Simulation summary

Calculations on Fe4TeSe5 (space group P1) with r²SCAN yield a volume per atom of 25.2 Å^3/atom.
Calculations on LiMg₃S₂Br₃ (space group No. 156) with r2SCAN+rVV10 yield a volume per atom of 21.7 Å^3/atom.
Calculations on CeCoCu (space group No. 62) with r²SCAN yield a theoretical density of 8.94 g/cm^3, a cohesive energy (E_coh) of 4.23 eV atom⁻¹ and a total density of states (TDOS) at EF of 0.62 per eV per atom.
Calculations on TaMn (space group No. 129) with r²SCAN yield a theoretical density of 12.36 g/cm^3, a formation energy ΔEcp relative to the most competing phases of 163 meV atom⁻¹, a cohesive energy (E_coh) of 5.56 eV atom⁻¹ and a total density of states (TDOS) at EF of 0.61 per eV per atom.
With r²SCAN, we obtain for K₂MgSnS₄ (space group No. 82) an E_form of -1.23 eV atom⁻¹.
Calculations on NbMoN₂ (space group No. 194) with GGA-PBE yield a net magnetic moment μ of 0.00 Bohr magnetons per atom.
Calculations on CuMn2Ge2O6(OH)4 (space group P21/c) with r²SCAN yield a site magnetic moment (max.) of 3.23 Bohr magnetons, a μ0M of 0.00 T and an energy advantage of parallel spin alignment over the best alternative arrangement of -11.6 meV per magnetic atom.
With r²SCAN, we obtain for Zr₂Rh₂PbBi (space group No. 115) a volume per atom of 22.0 Å^3/atom.
With r²SCAN, we obtain for RbLuZnSe₃ (space group No. 63) an E_form of -1.60 eV atom⁻¹.
Calculations on AlRh(BO₃)₂ (space group No. 148) with DD-r2SCANH with spin-orbit coupling yield an energy by which the lowest direct gap exceeds the band gap with the DD-r2SCANH functional of 0.15 eV.
Calculations on titanium dioxide (space group No. 87) with GGA-PBE yield a volume per atom of 12.2 Å^3/atom. In the lab, TiO2 (P42/mnm) shows a volume of 10.41 Å³/atom (diffraction).
Calculations on Lu2Pt2Pb (space group P4/mbm) with r²SCAN yield a net magnetic moment μ of 0.00 Bohr magnetons per atom.
With r²SCAN, we obtain for Ba₂PbFeO₆ (space group No. 99) a theoretical density of 7.43 g/cm^3, a formation energy ΔEcp relative to the most competing phases of 55 meV atom⁻¹, a cohesive energy (E_coh) of 4.89 eV atom⁻¹ and a total density of states (TDOS) at EF of 0.11 per eV per atom.
With HSE, we obtain for Cu3N2I3 (space group Pmma) a computed smallest direct band-gap energy Eg,dir of 2.68 eV.
Calculations on YCo₃Cu₂ (space group No. 191) with r²SCAN yield an E_form of -0.09 eV atom⁻¹.
Calculations on Ra₅O(O₂)F₆ (space group No. 8) with HSE yield a computed smallest direct band-gap energy Eg,dir of 4.86 eV.
With r2SCAN+U+rVV10, we obtain for NiHPO₄·4H₂O (space group No. 1) an E_form of -1.35 eV atom⁻¹.
With GGA-PBE, we obtain for Sc₂Al₇ (space group No. 12) a net magnetic moment μ of 0.00 Bohr magnetons per atom.
Calculations on Hf₂ZrS₆ (space group No. 162) with HSE yield a computed smallest direct band-gap energy Eg,dir of 2.44 eV.
Calculations on barium metatantalate (space group No. 123) with HSE yield a computed smallest direct band-gap energy Eg,dir of 4.01 eV. In the lab, BaTa2O6 (tetragonal, P4/mbm) shows a band gap of 3.8 eV.
With GGA-PBE, we obtain for Co2CrSi (space group Fm-3m) a site magnetic moment (max.) of 1.94 Bohr magnetons, a μ0M of 1.04 T, an absolute spin polarisation at the Fermi level of 100 % and an energy advantage of parallel spin alignment over the best alternative arrangement of 98 meV per magnetic atom.
With r²SCAN, we obtain for TlAsTeO₆ (space group No. 163) an E_form of -1.14 eV atom⁻¹.
Calculations on Lu₂Hf₄O₁₁ (space group No. 8) with r²SCAN yield a computed band gap of 4.70 eV.
Calculations on RbPdAuCl₄ (space group No. 14) with r²SCAN yield a theoretical density of 4.40 g/cm^3, a formation energy ΔEcp relative to the most competing phases of 59 meV atom⁻¹ and a cohesive energy (E_coh) of 2.93 eV atom⁻¹.